Calculated properties

Sn$_{2}$Cu (Fm-3m) by PBEsol => arithmetic mean of the Voigt and Reuss shear moduli 12.55 GPa, E$_{VRH}$ 35.62 GPa, c$_{11}$ 115.4 GPa, c$_{12}$ 52.24 GPa, c$_{44}$ 5.99 GPa, Poisson's ratio (Hill) 0.419
Sc$_{2}$GaN$_{3}$ (P-3m1), lattice parameters set to Sc$_{2}$AlN$_{3}$ values by MACE-MPA-0 (machine-learned potential) => arithmetic mean of the Voigt and Reuss shear moduli 130.2 GPa, E$_{VRH}$ 330.4 GPa, c$_{11}$ 446.8 GPa, c$_{12}$ 160.8 GPa, c$_{13}$ 117.7 GPa, c$_{33}$ 454.2 GPa
InGa$_{2}$B$_{2}$As$_{5}$ (I-4m2) by PET-MAD-S 1.6 (machine-learned potential) => arithmetic mean of the Voigt and Reuss shear moduli 52.81 GPa, E$_{VRH}$ 130.5 GPa, c$_{11}$ 153.3 GPa, c$_{12}$ 33.96 GPa, c$_{13}$ 53.31 GPa, c$_{33}$ 153.6 GPa
SnGe$_{2}$Se$_{3}$ (P3m1) by LDA => arithmetic mean of the Voigt and Reuss shear moduli 32.54 GPa, E$_{VRH}$ 80.52 GPa, c$_{11}$ 115.1 GPa, c$_{12}$ 26.66 GPa, c$_{13}$ 34.38 GPa
ordered Ga$_{0.4}$Al$_{0.6}$Sb$_{0.4}$As$_{0.6}$ (R3m) by PET-MAD-S 1.6 (machine-learned potential) => arithmetic mean of the Voigt and Reuss shear moduli 34.92 GPa, E$_{VRH}$ 87.60 GPa, c$_{11}$ 110.2 GPa, c$_{12}$ 36.51 GPa, c$_{13}$ 29.57 GPa, c$_{33}$ 123.4 GPa
Si7Ge3Sn4 (Imm2) by PET-OMat-S (machine-learned potential) => arithmetic mean of the Voigt and Reuss shear moduli 36.63 GPa, E$_{VRH}$ 91.27 GPa, Poisson's ratio (Hill) 0.246, H$_{V}$ (empirical estimate) 5.531 GPa, polycrystalline longitudinal sound velocity 5.091 km/s, polycrystalline transverse sound velocity 2.955 km/s
SnPbSi$_{6}$ (R3m), lattice parameters set to SnGeSi$_{6}$ values by PET-MAD-S 1.6 (machine-learned potential) => arithmetic mean of the Voigt and Reuss shear moduli 35.50 GPa, E$_{VRH}$ 94.80 GPa, c$_{11}$ 148.8 GPa, c$_{12}$ 76.98 GPa, c$_{13}$ 62.57 GPa, c$_{33}$ 161.5 GPa
fcc lead by PET-OMat-S (machine-learned potential) => arithmetic mean of the Voigt and Reuss shear moduli 6.00 GPa, E$_{VRH}$ 17.18 GPa, c$_{11}$ 46.75 GPa, c$_{12}$ 38.50 GPa, c$_{44}$ 7.72 GPa [observed: shear modulus 5.39 GPa (298 K), Young's modulus 16 GPa (fcc, 298 K), C11 49.66 GPa (fcc, single crystal, 296 K, adiabatic), C12 41 GPa (fcc, single crystal), C44 14.4 GPa (fcc, single crystal, 298 K)]
Al$_{3}$AsSb$_{2}$ (P3m1) by MACE-MPA-0 (machine-learned potential) => arithmetic mean of the Voigt and Reuss shear moduli 26.25 GPa, E$_{VRH}$ 68.26 GPa, c$_{11}$ 95.64 GPa, c$_{12}$ 37.67 GPa, c$_{13}$ 35.10 GPa, c$_{33}$ 105.4 GPa
Ga$_{2}$AlSb$_{3}$ (P3m1) by PBE => arithmetic mean of the Voigt and Reuss shear moduli 27.91 GPa, E$_{VRH}$ 69.33 GPa, c$_{11}$ 86.01 GPa, c$_{12}$ 26.24 GPa, c$_{13}$ 20.72 GPa, c$_{33}$ 95.61 GPa
LiF (lithium fluoride) by PBEsol => arithmetic mean of the Voigt and Reuss shear moduli 53.85 GPa, E$_{VRH}$ 130.2 GPa, c$_{11}$ 132.9 GPa, c$_{12}$ 45.44 GPa, c$_{44}$ 61.88 GPa [observed: shear modulus 48.8 GPa, Young's modulus 91 GPa, C11 111 GPa (cubic, single crystal, 298 K), C12 42 GPa (rock-salt, single crystal, 293 K), C44 63.64 GPa (NaCl type, single crystal, 298 K)]
In2AuSb3 (Imm2) by PET-OMat-S (machine-learned potential) => arithmetic mean of the Voigt and Reuss shear moduli 4.05 GPa, E$_{VRH}$ 11.77 GPa, Poisson's ratio (Hill) 0.451, polycrystalline longitudinal sound velocity 2.671 km/s, polycrystalline transverse sound velocity 0.796 km/s, Debye temperature from elastic constants 83.19 K